Q: What does PET-OMAD-S+D3(BJ) (machine-learned potential) give for zinc-blende InSb (#216) (-1% uniaxial deformation along [110]) (remark: without LO-TO splitting)?
A: The highest Γ-point phonon frequency is 186 cm-1.
In the lab, unstrained InSb (F-43m) shows a highest zone-centre phonon of 179.5 cm⁻¹ (300 K, THz-TDS and far-FTIR reflectivity).

Task: estimate the HSE06 result for CdS (#160) ((0001) in-plane biaxial strain of +2.25%) (remark: without LO-TO splitting).
Answer: highest Γ-point phonon frequency 288 cm-1
In the lab, CdS (F-43m) shows a highest zone-centre phonon of 246 cm⁻¹ (film, 4.1 nm, 100 K, in situ resonant Raman).

Q: What does r2SCAN give for TaBa2RbO5 (#71) ((010) in-plane biaxial strain of -1.6%) (remark: without LO-TO splitting)?
A: The highest Γ-point phonon frequency is 691 cm-1.

Task: estimate the PBEsol result for Sn3Ba2O8 (#12) (remark: without LO-TO splitting).
Answer: highest Γ-point phonon frequency 594 cm-1